First-principles data

formula  symmetry  system  method  remark  result  experiment
monoclinic TiNi2Pt2  P2/m, no. 10  1 + 1 superlattice  LDA  -  density of states within about 0.4 eV of the Fermi level 1.405 states/eV per atom; spin polarisation near the Fermi level -13.58 %; largest spin moment on one atom 0.398 μB  -
rhombohedral CdZnS2  R3m, no. 160  -  r²SCAN  -  density 4.485 g/cm³; mean distance to the nearest neighbour 2.386 Å; lattice constant a 3.967 Å; lattice constant c 19.71 Å; mean distance from Zn to its 4 nearest neighbours 2.378 Å  -
hexagonal TiPtIn  P63/mmc, no. 194  -  PBEsol  -  density of states within about 0.4 eV of the Fermi level 0.725 states/eV per atom  -
monoclinic Y6AsPTe4  P21/m, no. 11  2 + 2 superlattice  MACE-MPA-0 (machine-learned potential)  -  volume 27.3 Å³/atom  -
orthorhombic Mg2Zn2SSe3  Fmm2, no. 42  3 + 3 superlattice  PBEsol  -  mean electron effective mass 0.16 m_e  -
orthorhombic Rb2Pt3Se2S2  Fmm2, no. 42  1 + 1 superlattice  r²SCAN  -  mean electron effective mass 0.78 m_e  -
hexagonal FeGe  P6/mmm  -  PBEsol  -  volume 13.9 Å³/atom  FeGe (P213): volume = 12.89 Å³/atom (diffraction)
cubic Sr2Rh  Fm-3m, no. 225  -  PBEsol  -  volume 31.4 Å³/atom  -
CaPbTl2Se2Br2  R3m  2 + 2 superlattice  rev-vdW-DF2  -  volume 32.0 Å³/atom  -
orthorhombic TaRh2Ni  Amm2, no. 38  -  PBEsol  -  formation energy -0.52 eV/atom  -
trigonal ZrSeTe  P-3m1, no. 164  -  LAK  -  density of states within about 0.4 eV of the Fermi level 0.168 states/eV per atom  -
orthorhombic Ta4ReWMn2  Pmm2, no. 25  -  LDA  -  density of states within about 0.4 eV of the Fermi level 0.512 states/eV per atom  -
hexagonal CaFeRuNi3  P6/mmm, no. 191  2 + 2 superlattice  PBEsol  -  net magnetic moment 0.75 μB/atom  -
4H-SiC  P63mc  -  HSE06  -  volume 10.3 Å³/atom  SiC (R3m): volume = 10.35 Å³/atom (diffraction)
FeCoPt6  Fm-3m  1 + 1 superlattice  PET-OMat-S (machine-learned potential)  -  bulk modulus 185 GPa  -
InBiTeSe  R3m  1 + 1 superlattice  HSE06  doubtful  mean electron effective mass 0.12 m_e  -
HfSn2  Cmcm  -  r²SCAN  -  formation energy -0.20 eV/atom  -
tetragonal Co4LiGaGe2  P4/mmm, no. 123  1 + 1 superlattice  HSE06  doubtful: it includes the strain energy of another functional's geometry  formation energy -0.01 eV/atom  -
trigonal LaZrCo2Ge2  P-3m1, no. 164  -  r²SCAN  -  lattice constant a 4.213 Å; lattice constant c 7.173 Å; density 7.430 g/cm³; mean distance to the nearest neighbour 2.592 Å; mean distance from Ge to its 4 nearest neighbours 2.521 Å  -
CuPtAl3  P2/m  1 + 1 superlattice  HSE06  -  density of states within about 0.4 eV of the Fermi level 0.163 states/eV per atom  -
Sb2SSe2  -  two-dimensional crystal, two layers, parallel, Se over S  PET-OMAD-S+D3(BJ) (machine-learned potential)  -  binding energy of the two layers 0.634 J/m²  -
cubic RhIn2  Fm-3m, no. 225  -  BLYP  -  density of states within about 0.4 eV of the Fermi level 0.503 states/eV per atom  -
Zr2Ti2IrCu  P4/mmm  1 + 1 superlattice  TM  doubtful: it includes the strain energy of another functional's geometry  formation energy -0.37 eV/atom  -
orthorhombic VWO4  Pmn21, no. 31  2 + 2 superlattice  vdW-DF-C09  doubtful: it includes the strain energy of another functional's geometry  formation energy -2.24 eV/atom  -